formula	symmetry	system	functional	calculated VBM–CBM gap [eV]	experiment
monoclinic CuNbO3	C2/m	-2% equibiaxial strain in (001)	HSE06	2.48	unstrained CuNbO3 (C2/m): band gap 1.89 eV (powder, diffuse reflectance)
Si-III	-	uniaxial strain ε = +2.4% along [111]	r2SCAN	0.00	unstrained Si (BC8, Ia-3): band gap 0.03 eV (direct)
CoSbS4	C2/m	-	HSE06	0.75	-
cubic LiHfRhGe	F-43m	-	revPBE0	2.70	-